compound & space group & system & lab value & functional & result \\
\hline
corundum-type Mg4Ta2O9 & P-3c1 & +2% biaxial strain in the (11-20) plane & unstrained Mg4Ta2O9 (P-3c1): a = 5.165, c = 14.046 Å (diffraction) & DFT (PBEsol) & a-axis length 5.219 Å; cell parameter along the c axis 14.29 Å; ρ_calc 6.047 g/cm³; mean NN distance 1.971 Å; minimum distance from O to its nearest neighbors 1.905 Å; longest O bond length in the first coordination shell 2.237 Å \\
CaBi2HfO6 & R3 & at 8 GPa & - & hybrid DFT (HSE06) & a-axis length 5.810 Å; cell parameter along the c axis 14.15 Å; ρ_calc 8.818 g/cm³; mean NN distance 2.124 Å; ⟨d⟩ from the Hf site to its 6 NNs 2.069 Å \\
BaCuN & C2/c & - & a = 14.462, b = 5.57, c = 9.478 Å (on the paper's own axes) & DFT (r2SCAN) & a-axis length 14.40 Å; unit-cell parameter b 5.571 Å; cell parameter along the c axis 9.500 Å; ρ_calc 5.763 g/cm³; mean NN distance 2.168 Å; conventional unit-cell parameter β 102.9 degrees \\
LaZn2GeC & Cmcm & - & - & DFT (r2SCAN) & a-axis length 3.950 Å; unit-cell parameter b 12.16 Å; cell parameter along the c axis 7.298 Å; ρ_calc 6.712 g/cm³; mean NN distance 2.243 Å \\